First-principles data

compound; symmetry; case; theory; remark; result; experimental value
CaCu4As2; R-3m; +1.2% shear strain between [11-20] and [1-100]; WC; -; electronic density of states near the Fermi level (within about 0.2 eV) 0.220 states/eV per atom; -
Co₂RuTa; I4/mmm; +0.8% (001) biaxial strain; r²SCAN; -; strain along the (001) plane normal -0.721 %; -
NaLaIn2I6; R3; -4.5% uniaxial strain along [0001]; HSE; -; "calculated minimum direct band gap 3.643 eV; hole effective mass mh* harmonically averaged over directions 1.434 mₑ; strain energy Es 2.396 meV atom⁻¹; stress along the uniaxial loading direction (positive for tension) -0.352 GPa"; -
C₁₂H₁₀N₂Te₂; P1; -; r2SCAN+D3(BJ); -; calculated minimum direct band gap 1.836 eV; -
IrSbTe; Pmn21; -; HSE; -; "calculated minimum direct band gap 1.469 eV; median optical transition energy E_med 3.783 eV"; -
Fe₄MoTa; P3̄m1; +2.4% (0001) biaxial strain; PBEsol+DMFT; -; "largest persistent d-electron local moment in the paramagnet 0.598 Bohr magnetons; maximum equal-time d-shell moment 1.909 Bohr magnetons; m*/m_band 1.630"; -
Pt₄MnSc; F4̄3m; -; DFT-LDA; -; "electronic density of states near the Fermi level (within about 0.2 eV) 0.745 states/eV per atom; near-EF spin polarization -36.50 %; maximum spin magnetic moment on a single atom 3.936 Bohr magnetons"; -
ordered TaReS₃Te₀.₅Se₀.₅; Cm; -; GGA-PBEsol; doubtful: it relaxed to a cell whose proportions differ from the given one's by over 8%; ΔEf -0.73 eV per atom; -
ordered Cd₀.₈Zn₀.₂Se₀.₂Te₀.₈; Cm; -; GGA-PBEsol; -; "lattice parameter a 14.80 Å; lattice constant b 4.468 Å; c-axis lattice parameter 10.93 Å; theoretical density 5.821 g/cc; ⟨dNN⟩ 2.670 Å; β angle of the conventional unit cell 119.3 degrees"; -
ordered ZnS₀.₂Te₀.₈; R3̄m; -; MS2; -; ΔEf -0.18 eV per atom; -
NaF₅; I4₁/amd; P = 20 GPa; G0W0+BSE; doubtful: the k-mesh, or the interpolation on it, may be too coarse; "electron–hole binding energy of the lowest direct excitonic state 0.285 eV; energy of the first bright exciton 1.752 eV; onset energy of strong light absorption (abs. coeff. 10/μm) 1.521 eV"; -
Hf2VS6; R-3; -3% biaxial strain in the (0001) plane; r2SCAN+D3(BJ); -; "electronic density of states near the Fermi level (within about 0.2 eV) 0.436 states/eV per atom; near-EF spin polarization 94.04 %; maximum spin magnetic moment on a single atom 1.197 Bohr magnetons"; -
C₆N₆O₃; P2₁/c; P = 6 GPa; rVV10; -; minimum optical phonon frequency ω_min at the Γ point (imaginary modes negative) 31.13 1/cm; -
GaBSbAs; Pmm2; -; r²SCAN; -; ΔEf 0.10 eV per atom; -
ordered In₀.₇₅Al₀.₂₅P₀.₅Sb₀.₅; P3m1; -; mTASK; -; "onset energy of strong light absorption (abs. coeff. 10/μm) 2.591 eV; reflectivity R(λ = 589 nm) 29.05 %; real part of the complex refractive index at 589 nm 3.325; 589 nm extinction coefficient 0.200; real part of the complex refractive index at 193 nm 1.705; 193 nm extinction coefficient 2.399"; -
trigonal BaSi₂; P3̄m1; -0.75% (112̄0) biaxial strain; PET-OMat-S (machine-learned potential); -; atomic volume 25.5 Å^3/atom; unstrained BaSi2 (P-3m1): volume 25.20 Å³/atom (diffraction)